Simulation summary

According to vdW-DF2, orthorhombic C14H9I [No. 62] has an average volume per atom of 12 A^3/atom. Experimentally, it has a volume of 11.48 Å³/atom (293 K, diffraction). At the OFR2 level, tetragonal Ni3Ga [No. 139] shows an average volume per atom of 11 A^3/atom. According to GAM, rhombohedral Hg4CdSe2Te3 [No. 160] has an average volume per atom of 37 A^3/atom. At the r2SCANh level, Cs2UO4 [I4/mmm] shows an average volume per atom of 21 A^3/atom. At the PET-OMat-S (machine-learned potential) level, tetragonal InAl4PSb4 [No. 82] (pressure: 1 GPa) shows an average volume per atom of 28 A^3/atom. According to PET-OMat-S (machine-learned potential), tetragonal ScPb2PO6 [No. 123] has an average volume per atom of 12 A^3/atom. At the SevenNet-0 (machine-learned potential) level, orthorhombic PbWO3 [No. 65] shows an average volume per atom of 14 A^3/atom. According to DFT (r2SCAN), monoclinic HgSnZn2Te4 [No. 12] has an average volume per atom of 27 A^3/atom. According to PET-OMat-S (machine-learned potential), tetragonal Fe8Ag [No. 139] ((001)-plane biaxial strain: -1.2%) has an average volume per atom of 12 A^3/atom. At the r2SCAN+D3(BJ) level, trigonal In6TeSe2S3 [No. 156] (uniaxial [11-20] strain of -1%) shows an average volume per atom of 29 A^3/atom. At the EAM (force field) level, Co4Ni [Immm] (-0.8% biaxial strain in the (100) plane) shows an average volume per atom of 12 A^3/atom. According to DFT (r2SCAN), tetragonal ordered Fe2Ga0.5Al2.5 [No. 123] (nonmagnetic calculation) has an average volume per atom of 12 A^3/atom. According to hybrid DFT (HSE06), orthorhombic lead zirconium oxide (PbZrO3) [No. 55] ((001)-plane biaxial strain: +1%) has an average volume per atom of 15 A^3/atom. Measurements on unstrained PbZrO3 (Pbam) find a volume of 14.25 Å³/atom (300 K, diffraction). According to DFT (r2SCAN), hexagonal Na3Sc3Ga2N6 [No. 174] has an average volume per atom of 13 A^3/atom. According to PET-OMAD-S (machine-learned potential), orthorhombic In3B2As5 [No. 44] ((100)-plane biaxial strain: -1.5%) has an average volume per atom of 21 A^3/atom. According to DFT (r2SCAN), rhombohedral Cd2Zn3Ga3 [No. 155] ((0001)-plane biaxial strain: +3%) has an average volume per atom of 18 A^3/atom. At the DFT (r2SCAN) level, BaCuBiS3 [P21/m] shows an average volume per atom of 25 A^3/atom. According to PET-OMat-S (machine-learned potential), tetragonal V5RhIn2 [No. 115] has an average volume per atom of 15 A^3/atom. At the PET-MAD-S 1.6 (machine-learned potential) level, zircon-type lutetium vanadate [No. 141] ((001)-plane biaxial strain: +1.5%) shows an average volume per atom of 13 A^3/atom. In the lab, unstrained LuVO4 (I41/amd) shows a volume of 12.80 Å³/atom (298 K, diffraction). At the DFT (r2SCAN) level, tetragonal RhIn3 [No. 136] (pressure: 6 GPa) shows an average volume per atom of 21 A^3/atom. According to SevenNet-0 (machine-learned potential), HfZr5S6 [P-62m] has an average volume per atom of 20 A^3/atom. According to MACE-MPA-0+D3(BJ) (machine-learned potential), orthorhombic BaLuAgS3 [No. 63] ((001)-plane biaxial strain: +0.5%) has an average volume per atom of 23 A^3/atom. At the DFT (r2SCAN) level, hexagonal Ni3In [No. 194] (uniaxial [0001] strain of -0.8%) shows an average volume per atom of 13 A^3/atom. According to rMS-RPBEl, cubic SrVO3 [No. 221] has an average volume per atom of 12 A^3/atom. Experiment gives it a volume of 11.35 Å³/atom (diffraction).